First-principles data

SrPb (Cmcm) (+1% axial strain in the [100] direction) was studied in GGA-PBEsol, where its cell volume per atom equals 36 Å³/atom. In the lab, unstrained SrPb (Cmcm) shows a volume of 35.66 Å³/atom (diffraction).

Within GGA-PBE, zinc-blende CdS (F-43m) (+3% biaxial strain parallel to (111)) is found to have a cell volume per atom of 27 Å³/atom. In experiments on unstrained CdS (F-43m), the volume is 24.81 Å³/atom (diffraction).

Within PET-OMat-S (machine-learned potential), ordered Sc0.25Ga0.75N (Pm) is found to have a cell volume per atom of 12 Å³/atom.

Y2ZnSe4 spinel was studied in r²SCAN, where its cell volume per atom equals 27 Å³/atom.

TlCl (Cmcm) (+0.5% biaxial strain parallel to (100)) was studied in PET-OMat-S (machine-learned potential), where its cell volume per atom equals 34 Å³/atom. In the lab, unstrained TlCl (Pm-3m) shows a volume of 29.68 Å³/atom (diffraction).

Within r2SCAN+rVV10, TiBiI (P3m1) (at 1 GPa) is found to have a cell volume per atom of 27 Å³/atom.

Within GGA-PBEsol, Y2ScInN4 (R3m) (at a pressure of 4 GPa) is found to have a cell volume per atom of 13 Å³/atom.

MgLa2Ge2 (P4/mbm) (-3% uniaxial strain along [110]) was studied in GGA-PBEsol, where its cell volume per atom equals 25 Å³/atom.

TaCrAlC (P63mc) was studied in PET-OMat-S (machine-learned potential), where its cell volume per atom equals 13 Å³/atom.

Within PET-OMAD-S (machine-learned potential), CuGaAsCl (I212121) (at a pressure of 4 GPa) is found to have a cell volume per atom of 20 Å³/atom.

Within GGA-PBE, ZrGa2-type TiAl2 (+1.2% axial strain in the [100] direction) is found to have a cell volume per atom of 16 Å³/atom. As measured, unstrained TiAl2 (Cmmm) has a volume of 16.09 Å³/atom (diffraction).

GaB2Sb3 (P3m1) was studied in DFT-LDA, where its cell volume per atom equals 21 Å³/atom.

ScIn2GaN4 (Cm) (-1% biaxial strain parallel to (001)) was studied in DFT-LDA, where its cell volume per atom equals 14 Å³/atom.

Cd5Se4Te (I-4m2) was studied in optB88-vdW, where its cell volume per atom equals 31 Å³/atom.

Within GFN1-xTB (tight binding), In6GaNAs6 (R3m) is found to have a cell volume per atom of 26 Å³/atom.

Pt6Ge2Si (P-6) (-0.8% biaxial strain in the (11-20) plane) was studied in MACE-MPA-0 (machine-learned potential), where its cell volume per atom equals 15 Å³/atom.

Within GGA-PBE, Al6N5P (P3m1) is found to have a cell volume per atom of 12 Å³/atom.

Pb2SbVO6 (Pmm2) (-1% axial strain in the [010] direction) was studied in SevenNet-0 (machine-learned potential), where its cell volume per atom equals 13 Å³/atom.

Within MACE-MPA-0 (machine-learned potential), ordered CuI0.25Cl0.75 (P-43m) is found to have a cell volume per atom of 22 Å³/atom.

AlBN2 (P-4m2) (+1% biaxial strain parallel to (100)) was studied in GGA-PBE, where its cell volume per atom equals 8 Å³/atom.

GeSi3C3Sn (Cm) (+1% biaxial strain parallel to (100)) was studied in GGA-PBE, where its cell volume per atom equals 14 Å³/atom.

orthorhombic tridymite (SiO2) (C2221) (+0.75% axial strain in the [100] direction) was studied in GGA-PBE, where its cell volume per atom equals 16 Å³/atom. In experiments on unstrained SiO2 (C2221), the volume is 15.08 Å³/atom (diffraction).

Within PET-OMAD-S (machine-learned potential), GaAlAsSb (R3m) is found to have a cell volume per atom of 26 Å³/atom.

Within AM05, ordered CsBa1.5Sr1.5 (R3m) is found to have a cell volume per atom of 57 Å³/atom.

Within PBE+U, NaSrVO4 (Pnma) is found to have a cell volume per atom of 16 Å³/atom.

Within GGA-PBE, NdFe2Al10 (Cmcm) is found to have a cell volume per atom of 16 Å³/atom.

Within BLYP, CuPt-ordered GaP0.5As0.5 (R3m) is found to have a cell volume per atom of 24 Å³/atom.

Within GGA-PBE, NiAs-type MnSe (+3% biaxial strain parallel to (0001)) is found to have a cell volume per atom of 20 Å³/atom. In the lab, unstrained MnSe (P63mc) shows a volume of 24.70 Å³/atom (diffraction).

Within RPBE, CoNiGeSi (Pm) is found to have a cell volume per atom of 13 Å³/atom.

Within GGA-PBEsol, Co4N (Pm-3m) (+0.8% uniaxial strain along [111]) is found to have a cell volume per atom of 10 Å³/atom.

ordered Zr0.5Ti0.5I4 (C2) (-0.5% biaxial strain parallel to (100)) was studied in PBE+D3(BJ), where its cell volume per atom equals 37 Å³/atom.

Within PET-MAD-S 1.6 (machine-learned potential), Si2GeO6 (C2) is found to have a cell volume per atom of 13 Å³/atom.